{"compound": "RbYS2", "space_group": "R-3m", "system": "+2% biaxial strain in the (11-20) plane", "expt.": "unstrained RbYS2 (R-3m): volume 26.95 Å³/atom (302 K, diffraction)", "method": "PBEsol", "volume [Å³ per atom]": 27.2}
{"compound": "Mo2Re", "space_group": "No. 69", "system": "biaxially strained by -1% in the (001) plane", "method": "PET-OMat-S (machine-learned potential)", "volume [Å³ per atom]": 15.4}
{"compound": "Sr2MgWO6", "space_group": "No. 87", "method": "PET-OMat-S (machine-learned potential)", "volume [Å³ per atom]": 12.9}
{"compound": "CdZnSSe", "space_group": "R3m", "method": "Stillinger-Weber (force field)", "volume [Å³ per atom]": 23.6}